[r2SCAN+rVV10] ZrHfAs₂Br₂ (space group Pmm2, orthorhombic): calculated band gap = 0.2 eV
[r²SCAN] VKB₂O₆ (space group Cc, monoclinic): calculated band gap = 2.7 eV
[DD-RSH-CAM with spin-orbit coupling] BiLaBa₂O₆ (space group Fm-3m, cubic): calculated band gap = 5.1 eV; vs expt.: BiLaBa2O6 (C2/m): band gap 1.6 eV (optical absorption)
[HSE] ScTl₂LiCl₆ (space group Fm-3m, cubic): calculated band gap = 5.1 eV
[HSE] chalcopyrite CdSiAs₂: calculated band gap = 1.4 eV; vs expt.: band gap 1.55 eV (chalcopyrite, at Γ)
[HSE] FeTaO4 (space group P-421m): calculated band gap = 3.6 eV
[r2SCAN+rVV10] Mo2(NH3)3Cl6 (space group Cm): calculated band gap = 2.1 eV
[HSE] ScCdCsS₃ (space group R3m, rhombohedral): calculated band gap = 2.8 eV
[r2SCAN+U] CsFeO2 (space group Ima2): calculated band gap = 3.7 eV
[evGW0] Li3YO3 (space group Pm-3m): calculated band gap = 4.5 eV
[GGA-PBE] Zn2Sc2(CN2)5 (space group P-1): calculated band gap = 2.9 eV
[r²SCAN] Pb₄Hg₃Pd₃ (space group Im-3m, cubic): calculated band gap = 0.0 eV
[G0W0 with spin-orbit coupling] HgAgTlTe₂ (space group Cmc2₁, orthorhombic): calculated band gap = 1.3 eV
[r2SCAN+U] Co₃Ba₃O₈ (space group C2/c, monoclinic): calculated band gap = 1.2 eV
[r2SCAN+rVV10] YAsS (space group Pnma, orthorhombic): calculated band gap = 0.0 eV
[GW (G0W0@r2SCAN)] LuLaSe₃ (space group Cmcm, orthorhombic): calculated band gap = 1.6 eV